When TaHfLuN₄ (space group P2₁/c, No. 14) is calculated with TASK, the excess of the minimum direct energy gap over E_g (DFT, TASK functional) is 0.34 eV.

We ran r²SCAN+rVV10 on TlOHF₂ (space group R3m, No. 160) and found that its density is 6.55 g/cm3, its energy above the convex hull of competing phases is 145 meV per atom and its atomisation energy per atom is 3.31 eV atom⁻¹.

We ran r²SCAN+U on Ta₂Ti₂₄O₅₃ (space group C2, No. 5) and found that its density is 4.33 g/cm3 and its energy above the convex hull of competing phases is 34 meV per atom.

When Mg₃Lu₂O₆ (space group C2/m, No. 12) is calculated with hybrid DFT (HSE06), the computed energy gap is 5.84 eV.

When the (100) surface of Zn4O(BO3)2 (space group F4132) is calculated with DFT (r2SCAN), the surface formation energy is 0.81 J/m^2.

When CdHgMg₂S₄ (space group I4̄2m, No. 121) is calculated with DFT (r2SCAN), the ΔH_f is -1.07 eV atom⁻¹.

We ran DFT (r2SCAN) on Co2SbTe2Se (space group P21/c) and found that its atomic volume is 20.4 A^3/atom.

When the (001) surface of LaLuSb (space group I4/mmm) is calculated with DFT (r2SCAN), the work function φ is 2.25 eV.

When Ga₆SbIO₁₄F₂ (space group Imm2, No. 44) is calculated with optB86b-vdW, the atomic volume is 10.7 A^3/atom.

We ran DFT (r2SCAN) on Tc₅Ca₄O₂₀ (space group I4₁/a, No. 88) (remark: the magnetic order is undecided) and found that its net spin moment is 0.03 Bohr magnetons per atom.

When PtLa₂O₄ (space group I4/mmm, No. 139) is calculated with DFT (r2SCAN), the ΔH_f is -2.78 eV atom⁻¹.

We ran r²SCAN+rVV10 on La₂O₃ (space group P6₃mc, No. 186) and found that its atomic volume is 16.3 A^3/atom. In experiments on La2O3 (Ia-3), the volume is 18.62 Å³/atom (diffraction).

We ran DFT (r2SCAN) on Al₂Ge₃O₉ (space group P1̄, No. 2) and found that its density is 5.41 g/cm3, its energy above the convex hull of competing phases is 33 meV per atom and its atomisation energy per atom is 5.50 eV atom⁻¹.

We ran DFT (r2SCAN) on the (021) facet of Ta₂Hf₂Mg₃N₈ (space group C2/m, No. 12) and found that its surface formation energy is 2.02 J/m^2.

When BeZn₃S₄ (space group R3m, No. 160) is calculated with DD-r²SCANH with spin-orbit coupling, the computed energy gap is 4.42 eV.

We ran r²SCAN+rVV10 on BeSr₂SbAs (space group I4₁22, No. 98) and found that its bulk elastic modulus is 44 GPa.

We ran r²SCAN+rVV10 on the (001) facet of Pd₂CsSb₂ (space group I4/mmm, No. 139) and found that its work function φ is 1.41 eV.

We ran r²SCAN+rVV10 on Ag₅LaBa₂Se₆ (space group C2/m, No. 12) and found that its ΔH_f is -1.21 eV atom⁻¹.

We ran DFT (r2SCAN) on the (101) facet of chalcopyrite GaLiTe₂ (space group I4̄2d, No. 122) and found that its surface formation energy is 0.36 J/m^2.

We ran DFT (r2SCAN) on Al₂Mg₁₃O₁₆ (space group R3̄m, No. 166) and found that its ΔH_f is -3.01 eV atom⁻¹.

We ran DFT (r2SCAN) on orpiment (As₂S₃) and found that its electron DOS mass is 3.55 m_0, its hole density-of-states effective mass is 2.08 m_0, its minimum interband spacing to the next-higher band over near-edge electron states is 0.00 eV, its electron effective mass in the lightest direction is 1.10 m_0, its electron effective mass in the heaviest direction is 2.09 m_0 and its abs(E_c↑ − E_c↓) is 0.00 eV.

When Zn₂TeS (space group Cm, No. 8) is calculated with hybrid DFT (HSE06), the N_v*K* for holes (HSE06) is 2.1, the smallest eigenvalue of the HSE06 hole effective mass tensor is 0.17 m_0, the maximum effective mass of holes over all directions with the HSE06 hybrid functional is 4.09 m_0, the minimum vertical separation between the two highest valence bands near the VBM (HSE06) is 0.34 eV, the assured HSE06 complexity factor for holes is 2.1 and the assured hole DOS mass m_dh calculated with the HSE06 hybrid functional is 0.68 m_0.

We ran the study of doping limits (r²SCAN+rVV10, against HSE06's band edges) on chalcopyrite InLiTe₂ and found that its upper limit of the Fermi level under n-type doping, measured down from the CBM is 0.47 eV.

We ran DFT (r2SCAN) on Ag₂CO₃ (space group P2₁/m, No. 11) and found that its G-modulus is 17 GPa and its Young's modulus of elasticity is 46 GPa.